Simulation summary

Crystal, Symmetry, measured, Functional, Computed band gap [eV]
Ga(SO₄)F, C2/c, -, HSE06 hybrid DFT, 6.25
Ti2NbCu2Zn2, C2/m, -, r2SCAN meta-GGA, 0.00
Tl₃NpSb₂Se₆, C2/m, -, HSE06 hybrid DFT, 0.95
C₉H₉CrNO₇, Cc, -, HSE06 hybrid DFT, 3.80
Li₂CoSnO₄, P2/m, -, r2SCAN+U, 2.49
CaAgCuF₆, P1̄, -, r2SCAN+U, 0.93
La₄AuGeO, Cmcm, -, r2SCAN meta-GGA, 0.00
WMo₂Te₄S₂, P3m1, -, HSE06 hybrid DFT, 0.09
NiInBi, F-43m, -, HSE06 hybrid DFT, 0.00
CaAl₂S₄, Pnma, "CaAl2S4 (Fddd): band gap 4.63 eV (single crystal, 300 K, optical energy gap)", HSE06 hybrid DFT, 3.89
C₁₇H₁₃N, C2/c, -, HSE06 hybrid DFT, 4.07
ordered Hf₀.₅Zr₀.₅B₂, P6/mmm, -, r2SCAN meta-GGA, 0.00
EuHfP₂, R3̄m, -, HSE06 hybrid DFT, 0.00
LiNpZrSe₄, Imma, -, HSE06 hybrid DFT, 0.40
Hf₃VTe₈, R3̄m, -, HSE06 hybrid DFT, 0.00
Sc₄SeS₂, R3̄m, -, HSE06 hybrid DFT, 0.00